Calculated properties

r²SCAN predicts that the Zn_Cd defect in trigonal CdGeYb (space group P31m) (sublattice concentration 1/9) has a substitution energy E_sub of 0.0 eV. GGA-PBEsol gives Ba2UCu2S5 (space group C2/m) a unit-cell parameter a of 13.45 Å, a b-axis lattice constant of 3.987 Å and a c-axis length of 9.187 Å. Experimentally, it has a = 13.606, b = 4.082, c = 9.322 Å (153 K, on the paper's own axes). GGA-PBEsol predicts that the B_Se defect (3-fold site) in rhombohedral LaRh6Se8 (space group R-3) (sublattice concentration 1/16) has a substitution energy E_sub of 2.0 eV. BEEF-vdW predicts that rhombohedral AgAl4Co2Ir (space group R-3m) (remark: doubtful: it includes the strain energy of another functional's geometry) has a ΔHf of -0.4 eV/atom. GGA-PBEsol predicts that the (100) surface of BiSO (space group I4/mmm) (7.8 Å film) has an ionization potential (IP) of 4.6 eV. GGA-PBEsol gives a slab cut parallel to the (100) plane of AlAu2CaGa (approximately 8 Å thick, with In on the outermost Al sites) a N(E) within ~0.2 eV of EF of 0.543 states/eV per atom. r2SCAN+SOC predicts that a monoclinic Ga3La(010) slab (space group C2/m) (10.6 Å thin film) (remark: doubtful: it includes the strain energy of another functional's geometry) has a surface energy of 1.0 J/m^2. HSE06 predicts that the (101) surface of Rb2OsO4 (space group I-42m) (15.2 Å film) has a mean nearest-neighbour distance of 2.067 Å, a slab thickness between the outermost nuclei of 12.75 Å and a minimum interatomic distance of 1.769 Å. HSE06 predicts that Pb substituting for Hf in HfZr3N4 (space group P-6m2) (1 in 4) has a N(E) within ~0.4 eV of EF of 0.212 states/eV per atom. HSE06 predicts that Cd substituting for Cu in CsK4CuO2Se (space group P4/mmm) (1 in 4) has a calculated largest spacing between adjacent energy levels near the Fermi level of 1.560 eV, a total spin magnetic moment of the cell of 1 Bohr magnetons and a maximum atom-resolved spin moment of 0.085 Bohr magnetons. HSE06 predicts that the V_La^0 defect in rhombohedral BaLa2Pt (space group R-3m) (28-atom cell, chemical potentials of the pure elements) (remark: doubtful: it includes the strain energy of another functional's geometry) has an E_form of 1.8 eV. GGA-PBEsol predicts that a neutral Ti vacancy (6-fold site) in BaTi2AlO6 (space group Cm) (30-atom cell, from the pure elements) (remark: doubtful: the cell, or its vacuum, may be too small for this result) has an E_form of 4.6 eV. optPBE-vdW gives the Al_Hg defect in monoclinic Ag2HgSe2SiTe2 (space group C2) (sublattice concentration 1/4) (remark: doubtful) a total spin magnetic moment of the cell of 0.337 Bohr magnetons and a maximum atom-resolved spin moment of 0.027 Bohr magnetons. r²SCAN gives the V_In^0 defect (10-fold site) in tetragonal In5Ni (space group I4/mcm) (24-atom host supercell) (remark: doubtful) a N(E) within ~0.4 eV of EF of 0.435 states/eV per atom. HSE06 predicts that a tetragonal Co2Ge2Zr(100) slab (space group I4/mmm) (7.5 Å thin film) (remark: doubtful: it includes the strain energy of another functional's geometry) has a surface energy of 2.4 J/m^2. HSE06 gives Cd substituting for Cu in Ba3Sc2Cu2O5S2 (space group I4/mmm) (1 in 4) (remark: doubtful: a hybrid seldom loses a moment, so this one has probably kept a false state from its start) a calculated largest spacing between adjacent energy levels near the Fermi level of 2.306 eV, a calculated energy separation between the highest filled and lowest empty states of 0.000 eV, a total spin magnetic moment of the cell of 0.000 Bohr magnetons and a maximum atom-resolved spin moment of 0.000 Bohr magnetons. As measured, undoped Ba3Sc2Cu2O5S2 (I4/mmm) has a band gap of 3.27 eV (powder, diffuse reflectance). rVV10 predicts that the S_Te^0 defect (next to 2 Ge and 1 Sn) in monoclinic Ge2SSn2Te3 (space group Pm) (32-atom host supercell) has a calculated largest spacing between adjacent energy levels near the Fermi level of 0.505 eV and a calculated energy separation between the highest filled and lowest empty states of 0.505 eV. HSE06 predicts that a rhombohedral Cu2NiRh(11-20) slab (space group R-3m) (6.4 Å thin film) has a N(E) within ~0.2 eV of EF of 0.242 states/eV per atom, a spin polarization around the Fermi energy of -15.72 % and a maximum atom-resolved spin moment of 1.094 Bohr magnetons. r²SCAN predicts that the V_Au^0 defect in trigonal Au2CuSc3Zn3 (space group P31m) (27-atom host supercell) has an average outward movement of the atoms coordinating the defect site of -0.047 Å and a max. displacement of host atoms of 0.111 Å. PET-OMat-S (machine-learned potential) predicts that orthorhombic B4Ti3 (space group Immm) has a ΔHf of -0.9 eV/atom. LDA predicts that K substituting for Zr in orthorhombic CaZrO3 (space group Pnma) (1 in 8) has a total spin magnetic moment of the cell of 3 Bohr magnetons and a maximum atom-resolved spin moment of 0.563 Bohr magnetons. GGA-PBEsol gives the V_In^0 defect (site 2 of 3) in orthorhombic Al3As8Ga2In3 (space group P222) (32-atom host supercell) a calculated largest spacing between adjacent energy levels near the Fermi level of 0.505 eV and a calculated energy separation between the highest filled and lowest empty states of 0.000 eV. HSE06 predicts that the In_Si defect in tetragonal Al4CaIrSi2 (space group P4/mmm) (sublattice concentration 1/8) has a substitution energy E_sub of 0.7 eV. r²SCAN predicts that the C_O defect (site 1 of 3) in tetragonal O4SnSr2 (space group P42/ncm) (sublattice concentration 1/16) has a unit-cell parameter a of 5.839 Å, a c-axis length of 12.49 Å, a mean distance between the dopant and its 2 nearest neighbours of 2.135 Å and a ΔV_atom/V_atom of 2.201 %. AM05 predicts that the Nb_Si defect in epsilon-CoSi (sublattice concentration 1/16) (remark: doubtful: it includes the strain energy of another functional's geometry) has a substitution energy E_sub of 2.0 eV. GGA-PBEsol predicts that an orthorhombic BCo3(100) slab (space group Pnma) (10.2 Å thin film) has a surface energy of 3.2 J/m^2. HSE06 predicts that the In_Sr^0 defect in tetragonal In3Mg5Sr2 (space group P-4m2) (30-atom host supercell) has a N(E) within ~0.4 eV of EF of 0.394 states/eV per atom. HSE06 predicts that a D024 Pt3Ti(0001) slab (space group P63/mmc) (11.2 Å thin film) (remark: doubtful: it includes the strain energy of another functional's geometry) has a surface energy of 2.1 J/m^2. HISS predicts that a rhombohedral F6MnSr(11-20) slab (space group R-3m) (3.6 Å thin film) has an EA of 5.1 eV. HSE06 predicts that monoclinic GeNi3Si2 (space group P21/m) has a N(E) within ~0.4 eV of EF of 0.242 states/eV per atom. optB86b-vdW predicts that Ni5PdGe3 (space group Amm2) (remark: doubtful: it includes the strain energy of another functional's geometry) has a mixing enthalpy with respect to P-62m Pd2Ge and P-62m Ni2Ge of 36.80 meV atom⁻¹. r2SCAN+rVV10 predicts that a neutral Ti interstitial in HfTi3O8 (space group Cm) (36-atom cell) has a calculated largest spacing between adjacent energy levels near the Fermi level of 2.601 eV and a calculated energy separation between the highest filled and lowest empty states of 0.175 eV.